Computed values

Formula; Symmetry; System; lab value; Functional; Remark; Result
MnFeGa; No. 107; -; -; DFT (PBEsol); doubtful; "a-axis lattice constant 2.596 Å; cell length c 10.04 Å"
B3AlNAs3; No. 38; -; -; MACE-MPA-0 (machine-learned potential); -; formation energy -0.18 eV per atom
orthorhombic TiPd martensite; -; Co_Pd defect, 6.25% Co-doped; -; r²SCAN+SOC; -; average DOS within approximately ±0.4 eV of the Fermi level 1.060 states/eV per atom
Pb2HfTiO6; Cm; neutral Pb interstitial, 30-atom cell, from the pure elements; -; r2SCAN meta-GGA; doubtful: the cell, or its vacuum, may be too small for this result; formation energy 6.85 eV
Ba2Au3SnSb4; No. 21; Ca_Ba defect, 1 out of 6; -; AM05; -; average DOS within approximately ±0.4 eV of the Fermi level 0.331 states/eV per atom
Ca6SeTe5(010) surface; No. 12; 6.6 Å thick layer; -; HSE06 hybrid DFT; -; theoretical minimum direct energy gap 1.713 eV
RhCo3Pt; No. 160; -; -; r2SCAN meta-GGA; -; volume 12.6 A^3/atom
BaNiGe; Pnma; -; volume = 25.03 Å³/atom (293 K, diffraction); SevenNet-0 (machine-learned potential); -; volume 25.7 A^3/atom
PdSe6Br2; No. 2; S_Br defect, 1 out of 6; -; TM; -; "total spin moment m_s of the cell 1 μB; largest on-site spin moment 0.270 μB"
In3Ga3SeTe5; No. 8; -; -; HSE06+D3; -; "a-axis lattice constant 18.15 Å; b lattice parameter 4.144 Å; cell length c 10.67 Å; crystallographic density D_x 5.417 g/cm³; mean nearest-neighbour (NN) spacing 2.626 Å; lattice angle β of the conventional cell 104.1 degrees"
Ga5Al3As8; No. 115; Bi_As defect (next to 1 Al and 3 Ga), 1 out of 32; -; HSE06 hybrid DFT; -; substitution energy 1.39 eV
Ge6Si5C3; No. 8; B_C defect (next to 4 Ge), 1 out of 6; -; HISS; -; average DOS within approximately ±0.4 eV of the Fermi level 0.076 states/eV per atom
Pt3Sn2SeS9; No. 8; freestanding sheet, layer count 2; -; r2SCAN meta-GGA; doubtful; valence band maximum below the vacuum level 6.13 eV
Ti2Pd2Au2InAl; P-4m2; neutral In-on-Pd antisite, 32-atom cell, from the pure elements; -; MACE-MPA-0 (machine-learned potential); -; formation energy 1.80 eV
NbWMo3; No. 107; -; -; HSE06 hybrid DFT; -; theoretical bandgap energy 0.00 eV
RhCo2; Fd-3m; Ir substituting for Rh, 1 in 8; -; DFT (PBEsol); -; "average DOS within approximately ±0.4 eV of the Fermi level 1.200 states/eV per atom; total spin moment m_s of the cell 36.7 μB; largest on-site spin moment 1.914 μB"
CaInAs(110) surface; No. 129; 11.7 Å thick layer; -; HSE06 hybrid DFT; -; WF 4.30 eV
HfTi3C2; No. 194; Ti_Hf⁰ defect, 48-atom supercell; -; DFT (PBEsol); -; average DOS within approximately ±0.4 eV of the Fermi level 0.633 states/eV per atom
Rb2NiCl5(100) surface; No. 107; 14.1 Å thick layer; -; HSE06 hybrid DFT; -; magnetic moment per atom 0.12 μ_B/atom
cryolite (Na3AlF6); -; Pb_Al defect, 1 out of 4; -; PET-OMat-S (machine-learned potential); -; substitution energy 7.18 eV
ScTe4; -; film with its surfaces parallel to the (100) planes, approximately 13 Å thick, with S on the outermost Te sites; -; HSE06 hybrid DFT; -; WF 5.58 eV
Ru4Rh5(100) surface; No. 139; 8.0 Å thick layer; -; DFT (PBEsol); -; average DOS within approximately ±0.2 eV of the Fermi level 1.288 states/eV per atom
Ba2Au5Ag5; Pmmm; -; -; DFT (PBEsol); -; formation energy -0.34 eV per atom
Cu3Al4(11-20) surface; No. 160; 6.8 Å thick layer; -; SCAN+rVV10; doubtful; average DOS within approximately ±0.2 eV of the Fermi level 0.432 states/eV per atom